DFT results

crystal & space group & case & expt. & method & remark & result \\
\hline
Tl₁₂PdNi & #139 & - & - & MACE-MPA-0 (machine-learned potential) & - & formation energy per atom 0.0 eV/atom \\
Ce₂MgSi₂ & #127 & substitutional Ca impurity at the Mg site, 1 in 6 & - & PBEsol & - & lattice parameter a 7.282 angstrom; c 4.253 angstrom; average nearest-neighbor distance at the 4-coordinate dopant site 2.947 angstrom; per-atom volume change ΔV/V_0 1.574 % \\
InMg₂SrGe & #107 & (100) facet, 4.5 Å film & - & r²SCAN & - & surface energy per unit area 0.8 J/m2 \\
Ni₅Ce₂C₃ & #127 & substitutional Si impurity at the C site (7-fold site), 1 in 12 & - & PBEsol & - & DOS near E_F (about ±0.4 eV) 2.001 states/eV per atom; DOS spin polarization near E_F 36.72 %; net spin magnetisation per cell 3.83 μB; max. atomic spin moment m_s 0.427 μB \\
W₄STe₇ & #156 & substitutional As impurity at the Te site (site 1 of 7), 1 in 28 & - & PBEsol & doubtful & net spin magnetisation per cell 0.329 μB; max. atomic spin moment m_s 0.072 μB \\
beta-HfSrS₃ & - & (100) facet, 7.0 Å film & - & r²SCAN & - & VBM depth below vacuum 6.2 eV \\
Pd₄MgAs₂ & #1 & neutral As vacancy (site 2 of 4), 28-atom cell & - & r²SCAN & - & DOS near E_F (about ±0.4 eV) 0.374 states/eV per atom \\
Ni₄Pd & - & film, in (100) orientation,, about 7 Å thick ({211} on the underlying cubic axes), with Fe for the outermost Ni & - & WC & - & DOS near E_F (about ±0.2 eV) 1.262 states/eV per atom; DOS spin polarization near E_F -72.66 %; max. atomic spin moment m_s 3.090 μB \\
Sc₆Se₂S₃ & #12 & (010) facet, 5.5 Å film & - & r²SCAN & - & surface energy per unit area 1.1 J/m2 \\
Bi4Ta2O11 & P-1 & S substituting for O (site 4 of 11), 1 in 22 & - & MACE-MPA-0+D3(BJ) (machine-learned potential) & - & energy of substitution 2.5 eV \\
Pd₅Ti₃ & #123 & substitutional W impurity at the Pd site (next to 5 Pd and 5 Ti), 1 in 20 & - & r²SCAN+D3(BJ) & - & DOS near E_F (about ±0.4 eV) 0.784 states/eV per atom \\
W₁₆Ge₄GaSi₂₇ & #107 & - & - & rev-vdW-DF2 & - & DOS near E_F (about ±0.4 eV) 0.179 states/eV per atom \\
BiPd₁₂Y₃ & #123 & neutral Y self-interstitial, 32-atom cell, from the pure elements & - & r²SCAN+SOC & - & formation enthalpy 4.1 eV \\
SnPb₄S₅ & #12 & neutral antisite Sn on the Pb sublattice (site 1 of 2), 30-atom cell & undoped Pb0.8Sn0.2S (alloy, Pnma): band gap 1.22 eV (295 K, diffuse reflectance) & r²SCAN0 & - & theoretical largest energy gap near the Fermi level 1.251 eV; theoretical energy of the lowest unoccupied state relative to the highest occupied state 1.251 eV \\
Zn₂PdNb & #123 & - & - & PBEsol & - & DOS near E_F (about ±0.2 eV) 0.428 states/eV per atom; ⟨v_F⟩ 5.227 10⁵ m/s; G_VRH 39.75 GPa; VRH-averaged elastic modulus E 110.1 GPa; second-order elastic constant C11 229.9 GPa; second-order elastic constant C12 111.7 GPa \\
Mo₃TiSe₈ & #187 & substitutional I impurity at the Se site (site 2 of 4), 1 in 24 & - & HSE06+D3(BJ) & doubtful: it includes the strain energy of another functional's geometry & energy of substitution 1.4 eV \\
GaIn₃Sc₂N₆ & #8 & substitutional As impurity at the N site (site 6 of 6), 1 in 24 & - & MACE-MPA-0 (machine-learned potential) & - & energy of substitution 2.9 eV \\
RuKO₃ & #166 & substitutional Ir impurity at the Ru site, 1 in 8 & - & HSE06 & - & energy of substitution 1.4 eV \\
rhombohedral Al₄C₃ & #166 & substitutional Re impurity at the Al site (4-fold site), 1 in 28 & - & r²SCAN+D3(BJ) & - & energy of substitution 4.2 eV \\
BiSnAg & #166 & neutral antisite Ag on the Sn sublattice, 24-atom cell & - & optB88-vdW & - & DOS near E_F (about ±0.4 eV) 0.262 states/eV per atom \\
tetragonal TiSrO₃ & - & substitutional Zr impurity at the Sr site, 1 in 8 & - & r²SCAN & doubtful & energy of substitution 2.4 eV \\
GaIn₇Te₂Se₆ & #156 & neutral In vacancy (site 6 of 7), 48-atom cell & - & HSE06+D3(BJ) & doubtful & net spin magnetisation per cell 0.500 μB; max. atomic spin moment m_s 0.037 μB \\
K2Te3 & Pnma & Rb substituting for K, 1 in 24 & - & r²SCAN & - & energy of substitution 0.0 eV \\
Li₂CsSb & #59 & (100) facet, 19.1 Å film & - & r²SCAN+SOC & doubtful: it includes the strain energy of another functional's geometry & surface energy per unit area 0.5 J/m2 \\